First-principles data

Calculations on rock-salt SrO [Fm-3m] with r2SCANh yield a computed band gap of 4.6 eV. Measurements on it find a band gap of 5.8 eV. With r2SCAN+rVV10, we obtain for Mg3Nb6O11 [P-3m1] a volume of 12 Å³ per atom. Experimentally, it has a volume of 11.80 Å³/atom (diffraction). With HSE06 with independent particles, at long wavelengths, we obtain for CoSeCl [No. 12] a HSE06 independent-particle birefringence in the long-wavelength limit of 0.279 and a static refractive index (HSE06, independent-particle approximation) of 2.69. Calculations on columbite-type NiV$_2$O$_6$ with r2SCAN+U with independent particles and r2SCAN+U's gap, at long wavelengths yield a Δn(ω→0) in the IPA of 0.260 and a long-wavelength refractive index (IPA) of 2.84. Calculations on KCu4Se3 [P4/mmm] with PBEsol yield a shear modulus G of 17 GPa and an elastic modulus of 45 GPa. In the lab, it shows a shear modulus of 13 GPa (polycrystal, from ultrasonic sound velocities). Calculations on a (11$\bar{2}$0)-oriented surface of BaPd$_4$Ga$_6$ [No. 187] with r2SCAN yield a workfunction of 3.8 eV. With r2SCAN+rVV10, we obtain for ZnHPO$_4$·H$_2$O [No. 2] a total magnetic moment per atom of 0.0 Bohr magnetons per atom. Calculations on the (110) surface of antifluorite Mg2Ge [Fm-3m] with r2SCAN yield a surface energy σ of 0.8 J/m2. With r2SCAN, we obtain for Mn$_3$Fe$_3$Ga$_2$ [No. 187] a shear modulus G of 36 GPa and an elastic modulus of 95 GPa. Calculations on Sc$_4$Bi$_3$Se [No. 65] with r2SCAN, from the optical spectrum yield an intraband plasma frequency of 3.21 eV. Calculations on B20 FeSi (temperature: 300) with Boltzmann equation in PET-OMat, on a structure that the potential relaxed and DFT didn't yield an average fractional linewidth Γ/ω at room temperature from the phonon BTE with an ML potential of 0.61 %, a relative weight of the Wigner coherence term in κ$_{lat}$ at room temperature (BTE with an ML interatomic potential) of 0.89 %, a four-phonon scattering rate normalized to the total rate for heat-carrying phonons at room temperature (BTE with MLP force constants) of 3.6 % and a phonon MFP at 50% of cumulative κ$_L$ at room temperature from the Boltzmann transport equation with an MLIP of 33.4 nm. Calculations on CaPbTe$_2$ [No. 123] with r2SCAN yield a κ$_L$ along a at room temperature (BTE, r2SCAN) of 2.22 W/(m·K), a lattice thermal conductivity along the b axis at room temperature (BTE, r2SCAN) of 2.22 W/(m·K), a lattice contribution to the c-axis thermal conductivity at room temperature from Boltzmann transport theory at the r2SCAN level of 2.40 W/(m·K), a thermal-conductivity-weighted median phonon mean free path at room temperature from r2SCAN BTE calculations of 7.7 nm, a direction-averaged phonon thermal conductivity of the isotopically pure crystal at room temperature from the Boltzmann transport equation with r2SCAN of 2.30 W/(m·K) and a r2SCAN BTE 4ph share of heat-carrying phonon scattering at room temperature of 20.0 %. Calculations on a (22$\bar{1}$)-oriented surface of Ca$_2$V$_3$O$_8$ [No. 12] with r2SCAN yield a surface energy σ of 0.8 J/m2. Calculations on Li$_4$CrSbO$_6$ [No. 5] with r2SCAN+U yield a formation enthalpy of -2.2 eV/atom. With r2SCAN+rVV10, from the Fermi surface, we obtain for InSn$_2$Te$_3$ [No. 164] a mean intraband plasma frequency of 3.87 eV. Calculations on Y3CTe [Cmcm] with r2SCAN yield a shear modulus G of 51 GPa and an elastic modulus of 124 GPa. With r2SCAN+rVV10, we obtain for a (010)-oriented surface of Mg$_3$MoN$_4$ [No. 31] a surface energy σ of 1.4 J/m2. With HSE06, we obtain for FeGa$_2$Se$_4$ [No. 164] a computed minimum vertical gap between the valence and conduction bands of 1.51 eV. With r2SCAN, we obtain for a (010)-oriented surface of clinoenstatite-type MgGeO$_3$ a surface energy σ of 1.0 J/m2. Calculations on FeWO4 [P-1] with r2SCAN+U yield a maximum local magnetic moment of 3.42 Bohr magnetons, a μ$_{0M}$ of 0.00 T and an energy of the lowest non-ferromagnetic order relative to the ferromagnetic state of -6 meV per magnetic atom. In experiments on FeWO4 (P2/c), the ordered moment is 4.75 μB (for Fe, 30 K, neutron powder diffraction). With r2SCAN, we obtain for a (111)-oriented surface of VFe$_2$AlB$_4$ [No. 47] a surface energy σ of 2.3 J/m2. Calculations on HfTi2N2 [Immm] with r2SCAN, harmonic yield a lowest zone-center optical phonon frequency from r2SCAN (imaginary modes shown as negative) of 153 cm^-1, a frequency of the top phonon branch at Γ at the r2SCAN level, ignoring LO-TO splitting of 604 cm^-1, a softest cell-doubling zone-boundary phonon in r2SCAN (imaginary frequencies given as negative) of 43 cm^-1, a most negative vibrational frequency with the r2SCAN meta-GGA (0 if all frequencies are real) of 0 cm^-1, a max. phonon freq. (r2SCAN) of 617 cm^-1 and an average phonon frequency (r2SCAN) of 362 cm^-1. Calculations on TeSO$_4$ [No. 9] with r2SCAN+rVV10 yield a D$_{calc}$ of 4.29 g cm⁻³, a decomposition energy (negative if stable) of 88 meV atom⁻¹ and an atomization energy per atom of 3.94 eV/atom. With r2SCAN, we obtain for Nb$_2$Mn$_3$Ni [No. 194] a maximum local magnetic moment of 2.99 Bohr magnetons, a μ$_{0M}$ of 0.00 T, a magnitude of the spin polarization at the Fermi level of 0.00 % and an energy of the lowest non-ferromagnetic order relative to the ferromagnetic state of -49 meV per magnetic atom.